* tetragonal NiZr2 (I4/mcm, No. 140), at 6 GPa: DFT-PBEsol lowest ω_opt(Γ) (< 0 if imaginary) 132.9 1/cm
* monoclinic GeSi (Cm, No. 8): DFT-PBE V/N 22.1 Å3/atom
* rhombohedral AlGaPSb (R3m, No. 160): PET-OMat-S (machine-learned potential) formation energy from the elements -0.25 eV per atom
* HfSeTe, 2D form, +1.5% biaxial strain in its plane: DFT-HSE06 ionisation energy 5.00 eV
* Cu3Au-type Au3Pd: r2SCAN+rVV10 mean Fermi velocity ⟨v_F⟩ 9.108 10⁵ m/s
* tetragonal CoFeMn (I4mm, No. 107), -1% uniaxial strain along [110]: MEAM (force field) strain energy 0.365 meV per atom, uniaxial stress (tension positive) -0.977 GPa
* FeCoPtNi5 (P4/mmm), +2.4% uniaxial strain along [110]: DFT-PBE cell parameter a 3.646 angstrom, lattice constant c 7.094 angstrom, density 10.62 g cm⁻³, ⟨d_NN⟩ 2.510 angstrom, shortest Ni–X distance (X in the first shell) 2.498 angstrom, maximum distance from Ni to its first-shell neighbors 2.608 angstrom
* cubic HfTi (Pm-3m, No. 221): TPSS electronic density of states near the Fermi level (within about 0.2 eV) 2.148 states/eV per atom, mean Fermi velocity ⟨v_F⟩ 3.045 10⁵ m/s
* rhombohedral BeMgS4Zn2 (R3m, No. 160), -1.2% uniaxial strain along [1-100]: DFT-PBEsol V/N 18.6 Å3/atom
* orthorhombic Bi2O5V (Cmc21, No. 36): PBE+U V/N 16.0 Å3/atom
* orthorhombic BaO6SrZr2 (Pmm2, No. 25): rigid-ion Morse (force field) (remark: doubtful) elastic stiffness constant C44 75.58 GPa, isotropic Poisson ratio (VRH) 0.263, longitudinal wave velocity of the polycrystalline aggregate 7.429 km/s, v_t (polycrystal) 4.212 km/s, Debye temperature from elastic constants 570.7 K
* rhombohedral B4NPSb2 (R3m, No. 160): PET-OMat-S (machine-learned potential) (remark: without LO-TO splitting) maximum zone-center phonon frequency (no LO-TO splitting) 934 1/cm
* tetragonal nickel oxide (NiO) (P4/nmm, No. 129), on the lattice of GeO: DFT-HSE06 calculated band gap 2.89 eV; vs experiment: unstrained NiO (rocksalt, Fm-3m): band gap 3.8 eV (reflectance)
* monoclinic CdS2Zn (Cm, No. 8): DFT-PBE CBM effective mass 0.16 m0
* cubic Ca2IrO6Sr (Fm-3m, No. 225): DFT-PBEsol total magnetic moment per atom 0.16 μB/atom
* FePdNi (Imm2), -3% uniaxial strain along [010]: DFT-r2SCAN electronic density of states near the Fermi level (within about 0.2 eV) 0.522 states/eV per atom, mean Fermi velocity ⟨v_F⟩ 4.677 10⁵ m/s, spin polarisation of the electronic states near the Fermi level -49.54 %, maximum spin magnetic moment on a single atom 3.177 μ_B